Fe₅CoPd₄ [Cmmm] by EAM (force field) (remark: without LO-TO splitting) -> highest zone-center phonon frequency 250 cm⁻¹
TiNb₃Co₇Ni [R3m] by PET-OMat-S (machine-learned potential) (remark: without LO-TO splitting) -> highest zone-center phonon frequency 365 cm⁻¹
HfNbMn₂ [P4/mmm] by SevenNet-0 (machine-learned potential) (remark: without LO-TO splitting) -> highest zone-center phonon frequency 245 cm⁻¹
Sc₄C₃P [R3̄m] by PET-OMat-S (machine-learned potential) (remark: without LO-TO splitting) -> highest zone-center phonon frequency 518 cm⁻¹
silicon(IV) oxide [I4₁/amd], +1% axial strain in the [100] direction by r²SCAN (remark: without LO-TO splitting) -> highest zone-center phonon frequency 1258 cm⁻¹ [experimental value: unstrained SiO2 (rutile (stishovite), P42/mnm): highest zone-centre phonon 967 cm⁻¹ (Raman scattering)]
Pb₃HfTi₂O₉ [Pm] by MACE-MPA-0 (machine-learned potential) (remark: without LO-TO splitting) -> highest zone-center phonon frequency 808 cm⁻¹
BaBi₂Al₂O₇ [R32] by SevenNet-0 (machine-learned potential) (remark: without LO-TO splitting) -> highest zone-center phonon frequency 867 cm⁻¹
CdHg₄Se₂Te₃ [I4̄m2] by SG4 (remark: without LO-TO splitting) -> highest zone-center phonon frequency 157 cm⁻¹